1. SbAl2B2As5 (R3m): HSE calculated band gap 0.00 eV
2. InMnAu2 (Fm-3m), on the lattice of MgMnAu2: WC calculated band gap 0.00 eV
3. Fr$_{2}$AsOF$_{5}$ (I4mm), -0.8% axial strain in the [110] direction: r²SCAN calculated band gap 4.00 eV
4. Zr2IClBr4 (Cm): HSE12s calculated band gap 1.08 eV
5. Ba$_{2}$SnO$_{4}$ (Fddd): DD-r2SCANH calculated band gap 5.45 eV
6. Zn$_{3}$As$_{2}$ (P-3m1): GGA-PBEsol calculated band gap 0.00 eV; vs experiment: Zn3As2 (tetragonal): band gap = 0.93 eV (300 K)
7. Sn2PtS6 (P-3m1): rev-vdW-DF2 calculated band gap 0.60 eV
8. NbW$_{3}$S$_{4}$Se$_{4}$ (Imm2), +3% [001] uniaxial strain, lateral dimensions fixed: HSE06+D3(BJ) calculated band gap 0.00 eV
9. NaZnSeH (R-3m): GGA-PBEsol calculated band gap 2.04 eV
10. Ni$_{3}$AgCuGa$_{3}$ (Pmm2), (100) in-plane biaxial strain of +0.75%: SG4 calculated band gap 0.00 eV
11. ThCr2Si2-type BaPd$_{2}$As$_{2}$, 4.5 GPa: PBEsol+DMFT calculated band gap 0.00 eV; vs experiment: BaPd2As2 (I4/mmm) at ambient pressure: band gap = 0 eV (a metal, no gap)
12. rutile-type SiO$_{2}$: HSE calculated band gap 7.77 eV; vs experiment: optical gap = 8.75 eV (single crystal, 290 K, optical absorption threshold)
13. B2 VRu (Pm-3m), +2.4% axial strain in the [111] direction: HSE calculated band gap 0.00 eV; vs experiment: unstrained VRu (CsCl type, Pm-3m): band gap = 0 eV (a metal, no gap)
14. Fe$_{2}$CoNiGe$_{8}$ (Immm), +1.6% equibiaxial strain in (010), other strain components zero: HSE calculated band gap 0.00 eV
15. ZnTa$_{2}$O$_{6}$ (P4$_{2}$/mnm), (100) in-plane biaxial strain of +1%: B3PW91 calculated band gap 4.66 eV; vs experiment: unstrained ZnTa2O6 (Pbcn): band gap = 4.36 eV
16. Ba$_{2}$CdS$_{3}$ (Pnma), shear strain of +5.4% between the [100] and [001] directions: HSE06@PBE calculated band gap 2.99 eV